Simulation summary

Formula  Symmetry  System  Method  Remark  Result  experiment
NiCrTiS4  Imma  -  r²SCAN  -  volume 17.1 A^3/atom  -
tetragonal Cs2Cl (cesium chloride)  P4/nmm  -  r²SCAN  -  r2SCAN square-wire resistivity ρ (w = 8 nm, T = 300 K, any SOC correction included) 41.9 micro-ohm cm; Drude momentum relaxation time of electrons at 300 K in r2SCAN, with any spin-orbit coupling correction included 56.9 fs; electrical resistivity due to phonon scattering at 77 K in the Ziman approximation, using r2SCAN with any correction for spin-orbit interaction 4.64 micro-ohm cm; r²SCAN intraband plasma frequency with spin-orbit coupling correction, if any 2.10 eV; (1/ρ)(dρ/dT) of the phonon-limited resistivity at 300 K in r2SCAN with any SOC correction 0.337 % per K; ratio of the largest to the smallest principal resistivity 60.50  -
rhombohedral LiGa2Al4SnAs7  R3m  -  HSE06  -  computed minimum direct band gap 1.87 eV  -
(101)-oriented tetragonal ZnB2Se4 surface  I-42m  -  r2SCAN+rVV10  -  valence band maximum below the vacuum level 5.65 eV  -
orthorhombic TaW2Si6 (tantalum tungsten silicide)  C222  (201) face  r²SCAN  -  vacuum work function 4.42 eV  -
hexagonal LaWB4 (lanthanum tungsten boride)  P6/mmm  -  Boltzmann equation in the hybrid HSE06  without scattering by electrons; metallic, and in good metals electrons carry most of the heat; the lattice part leaves out scattering by electrons, so may be too high  lattice thermal conductivity anisotropy ratio κ_max/κ_min at 300 K (BTE, HSE06) 3.71; lattice thermal conductivity along the least conductive direction at 300 K (BTE, HSE06) 12.24 W/(m K); average lattice thermal conductivity at 300 K (HSE06) 34.3 W/(m K)  -
monoclinic TlIr3Sb2Te6  C2/m  -  r²SCAN  -  shear modulus G 29 GPa; Young's modulus E 73 GPa  -
tetragonal intermetallic Ir2ZnSn2  P-4c2  -  r²SCAN  -  volume 18.0 A^3/atom  -
tetragonal ordered Hg0.4Cd0.4Zn0.2Te  I-4m2  -  r2SCAN+rVV10  -  bulk modulus B_0 45 GPa  -
rhombohedral PdTe (palladium telluride)  R3m  -  r²SCAN  -  total magnetic moment per atom 0.00 μB per atom  -
monoclinic K2SnNb3O8F  Cm  -  r²SCAN  -  volume 13.3 A^3/atom  -
orthorhombic AlSiAs  Pmn21  temperature: 300  r²SCAN  -  κ_L along c at 300 K (r2SCAN-BTE) 38.39 W/(m K)  -
Cs2HgZn2SnTe6  C2/c  temperature: 300  Boltzmann equation in r2SCAN+rVV10  -  Tr(κ_L)/3 at 300 K from DFT (r2SCAN) and the Boltzmann transport equation 0.33 W/(m K); smallest eigenvalue of the κ_L tensor at 300 K (r2SCAN-BTE) 0.23 W/(m K); max/min LTC anisotropy at 300 K (DFT-r2SCAN + BTE) 1.68; average frequency-normalised phonon broadening at 300 K from r2SCAN including dispersion interactions 4.1 %; wave-like tunneling fraction of the lattice thermal conductivity at 300 K from r2SCAN with van der Waals corrections 39 %  -
CdZn3O4  P-4m2  -  HSE06  -  computed energy gap 1.68 eV  CdZn3O4 (alloy, P63mc): band gap 2.46 eV (film, near-band-edge luminescence)
orthorhombic Sn3Te2Se  Pnma  -  strained cells' levels (r2SCAN, without spin-orbit coupling)  -  electron DP constant 3.5 eV  -
cubic Sr4Ni3H12 (strontium nickel hydride)  Im-3m  -  r²SCAN  -  bulk modulus B_0 67 GPa  -